First-principles data

Task: estimate the DFT (PBEsol) result for stannite Cu₂CdSnSe₄ (remark: without LO-TO splitting).
Answer: highest-frequency Γ mode without LO–TO splitting 224 cm^-1

Task: estimate the r2SCAN meta-GGA result for HfSn5N8 (I-4).
Answer: direction-averaged hole mass mh (harmonic mean) 0.547 m_0

Q: What does DFT (PBE) give for Ba₃Ti₂SnO₉ (P4/mmm, no. 123)?
A: The volume per atom is 13.6 A^3/atom.

Experimentally, Si3N4 (amorphous) at ambient pressure has a band gap of 5.0 eV (approximate value).
Task: estimate the HSE06@PBE result for Si3N4 (P63/m) (at 15 GPa, started as P63).
Answer: calculated bandgap 5.99 eV

Task: estimate the DFT-LDA result for ZrSn₂S₆ (C2/m, no. 12).
Answer: CBM effective mass 0.70 m_0

Q: What does DFT (PBE) give for Pb2SSe (P4/mmm) (-2% uniaxial strain along [001])?
A: The volume per atom is 28.1 A^3/atom.

Task: estimate the GW (G0W0 from PBEsol) result for AlBN₂ (P6̄m2, no. 187).
Answer: calculated bandgap 4.40 eV

As measured, unstrained WSe2 (P63/mmc) has a highest zone-centre phonon of 310 cm⁻¹ (resonant Raman scattering).
Task: estimate the PBE+D3(BJ) result for 2H-WSe₂ (P6₃/mmc, no. 194) (under uniaxial strain of +1.6% in the [11̄00] direction) (remark: without LO-TO splitting).
Answer: highest-frequency Γ mode without LO–TO splitting 305 cm^-1

Task: estimate the DFT (PBE) result for Na₂LiCo₃O₆ (C2/m, no. 12) (+1.5% equibiaxial strain in (001)).
Answer: energy relative to the unstrained structure 2.889 meV atom⁻¹ and mean biaxial stress (tension positive) 3.509 GPa

Task: estimate the PBE+U result for Sr₃MnO₅ (I4/mcm, no. 140).
Answer: volume per atom 15.3 A^3/atom

Task: estimate the DFT (PBEsol) result for Fe₈Co₇Ni (P4/mmm, no. 123) (under 9 GPa) (remark: doubtful).
Answer: net magnetization 1.65 μ_B/atom

Task: estimate the MACE-MPA-0 (machine-learned potential) result for RuPt₂NiSi₄ (Pm, no. 6).
Answer: lowest ω_opt(Γ) (< 0 if imaginary) 71.49 cm^-1

Q: What does DFT (PBEsol) give for ScInAl2O6 (R3) (remark: without LO-TO splitting)?
A: The highest-frequency Γ mode without LO–TO splitting is 678 cm^-1.

Q: What does r2SCAN meta-GGA give for ordered Na₀.₇₅Li₀.₂₅NiF₃ (Pm, no. 6)?
A: The net magnetization is 0.00 μ_B/atom.

Q: What does EAM (force field) give for W2Mo (P-3m1) (-1.5% biaxial strain in the (0001) plane)?
A: The lowest ω_opt(Γ) (< 0 if imaginary) is 147.7 cm^-1.

Task: estimate the PET-OMat-S (machine-learned potential) result for Cu5NiSn2 (Amm2) (-3% biaxial strain in the (010) plane).
Answer: volume per atom 13.9 A^3/atom

Task: estimate the DFT (PBE) result for Ag5CuSn2 (Pmm2).
Answer: lattice parameter a 4.784 Å, cell parameter along the b axis 5.941 Å, lattice constant c 5.257 Å, ρ_calc 9.338 g/cm^3, ⟨dNN⟩ 2.923 Å and shortest bond length from Sn to its first coordination sphere 2.926 Å

Task: estimate the HSE06@PBE result for HfSnSe₄ (P3̄m1, no. 164) (+1.6% biaxial strain parallel to (0001), zero out-of-plane strain).
Answer: calculated bandgap 0.98 eV

Q: What does r2SCAN+SOC give for LiZnAuSn (F4̄3m, no. 216) (under 3 GPa)?
A: The volume per atom is 16.7 A^3/atom.

Task: estimate the DFT (PBEsol) result for KYSn₂O₆ (Amm2, no. 38).
Answer: heat of formation -2.17 eV per atom

Q: What does DFT (PBE) give for Au₃In₂ (P3̄m1, no. 164)?
A: The heat of formation is -0.18 eV per atom.

Task: estimate the PET-OMat-S (machine-learned potential) result for In₂AlAsSb₂ (P3m1, no. 156) (+3% equibiaxial strain in (0001)) (remark: without LO-TO splitting).
Answer: highest-frequency Γ mode without LO–TO splitting 293 cm^-1

Q: What does DFT (PBE) give for ordered Cd₀.₅Zn₀.₅O (Pmn2₁, no. 31)?
A: The volume per atom is 14.5 A^3/atom.

Q: What does mBJ give for LiGaO2 (Pna21) (+1% biaxial strain in the (010) plane)?
A: The CBM effective mass is 0.52 m_0.